With GW (G0W0 from HSE06), we obtain for C$_{12}$H$_{24}$N$_2$Se$_2$ (P$\bar{1}$) a computed direct gap E$_g$,dir of 4.338 eV.

With HSE06, we obtain for Li$_3$AcSb$_2$ (lithium actinium antimonide) (P$\bar{3}$m1) (on the lattice of Li3AcBi2) a computed direct gap E$_g$,dir of 1.332 eV.

Measurements on N2 (Pa-3) find an optical gap of 8.5 eV (film, 6 K, VUV absorption). With r2SCANh, we obtain for N (Immm) (at 3 GPa) a computed direct gap E$_g$,dir of 8.762 eV and a median optical excitation energy of 12.74 eV.

With PBE0, we obtain for YAgO$_2$ (yttrium silver oxide) (P6$_3$/mmc) a computed direct gap E$_g$,dir of 5.126 eV.

Measurements on unstrained BiFeO3 (perovskite, R3c) find an ordered moment of 3.7 μB (for Fe, neutron diffraction). With HISS, we obtain for alpha-BiFeO$_3$ (+2% biaxial strain in the (11-20) plane, other dimensions held) a computed direct gap E$_g$,dir of 4.396 eV and a maximum spin magnetic moment on a single atom of 4.148 μB.

Calculations on ScHOSe (P2$_1$/m) with PBEsol yield a computed direct gap E$_g$,dir of 1.802 eV.

With LDA, we obtain for Ag$_3$Cd$_2$AsO$_6$ (C2/m) (+3.6% shear strain between [010] and [100]) (remark: doubtful: the gap is so narrow that the bands may be crossed or inverted) a computed direct gap E$_g$,dir of 0.069 eV.

Calculations on ordered Ag$_2$Cd$_{0.5}$Hg$_{0.5}$SnS$_2$Se$_2$ (P1) with r2SCAN yield a computed direct gap E$_g$,dir of 0.222 eV.

Calculations on beta-Zn$_2$V$_2$O$_7$ (C2/m) (-4.5% biaxial strain in the (001) plane) with HSEsol yield a computed direct gap E$_g$,dir of 3.881 eV.

With HISS, we obtain for GaAl$_4$N$_2$As$_3$ (I$\bar{4}$m2) a computed direct gap E$_g$,dir of 0.317 eV.

Calculations on Sr3VN3 (Cmcm) with evGW0@r2SCAN yield a computed direct gap E$_g$,dir of 1.874 eV.

Calculations on LaSiTe$_3$ (P$\bar{3}$1m) with r2SCAN+rVV10 yield a computed direct gap E$_g$,dir of 1.318 eV.

Calculations on PbZn3SSe3 (Pmm2) (+1.5% uniaxial strain along [010], other dimensions held) with r2SCAN yield a computed direct gap E$_g$,dir of 1.850 eV.

Calculations on delafossite YCuO2 (R-3m) (+1% biaxial strain in the (0001) plane) with B3LYP yield a computed direct gap E$_g$,dir of 4.544 eV.

With SG4, we obtain for Ba6ZrO8 (Fm-3m) (+6.75% shear strain between [110] and [001]) a computed direct gap E$_g$,dir of 2.540 eV.

With PBE0@PBE, we obtain for ordered In$_{1.5}$Al$_{0.5}$O$_3$ (R3) (at 9 GPa) a computed direct gap E$_g$,dir of 4.459 eV.

Calculations on Ga$_2$Al$_3$BAs$_6$ (Cm) (-1.2% biaxial strain in the (010) plane) with M08-SO yield a computed direct gap E$_g$,dir of 3.220 eV.

Calculations on CSe$_2$ (P4$_2$/mnm) (at 4.5 GPa) with SCAN+rVV10 yield a computed direct gap E$_g$,dir of 1.663 eV.

Calculations on Cd2SiGeP3Bi (P1) with TASK yield a computed direct gap E$_g$,dir of 1.231 eV.

With B1WC, we obtain for ordered Ga$_{0.5}$Al$_{0.5}$Se (P$\bar{6}$m2) a computed direct gap E$_g$,dir of 2.246 eV.

With PBEsol+D3(BJ), we obtain for In$_2$Ga$_4$SeS$_5$ (Cm) (+3.6% shear strain between [010] and [100]) a computed direct gap E$_g$,dir of 0.957 eV.

Calculations on C12H14Cl4N4O2Pt (P-1) with HSE06+D3(BJ) yield a computed direct gap E$_g$,dir of 2.757 eV.

With ωB97X, we obtain for SrZrF$_6$ (strontium zirconium fluoride) (Fm$\bar{3}$m) a computed direct gap E$_g$,dir of 14.15 eV.

Calculations on Sc$_2$GeO$_4$ (Fd$\bar{3}$m) with BEEF-vdW yield a computed direct gap E$_g$,dir of 2.701 eV.

Calculations on GeC (P3m1) with GW (G0W0 from r2SCAN) yield a computed direct gap E$_g$,dir of 4.192 eV.

Calculations on Ag2CO3 (P21/m) (+1.5% uniaxial strain along [100], other dimensions held) with LAK yield a computed direct gap E$_g$,dir of 1.652 eV.

With AM05+U, we obtain for Pb4ZnS2Se3 (R-3m) (remark: doubtful: the gap is so narrow that the bands may be crossed or inverted) a computed direct gap E$_g$,dir of 0.159 eV.

With PBE0, we obtain for C$_6$H$_4$BrNO$_3$ (P2$_1$/c) (at 3 GPa) a computed direct gap E$_g$,dir of 2.820 eV.

With B3PW91, we obtain for C4H8N3O4As (P1) a computed direct gap E$_g$,dir of 5.144 eV.

With PBEsol0, we obtain for PbPo (F$\bar{4}$3m) a computed direct gap E$_g$,dir of 1.780 eV.

With LDA, we obtain for C$_{10}$H$_8$N$_6$ (P2$_1$) (at 1.5 GPa) a computed direct gap E$_g$,dir of 3.670 eV.

With RS-DDH, we obtain for C6H9TlF3NO (P21/c) a computed direct gap E$_g$,dir of 6.324 eV.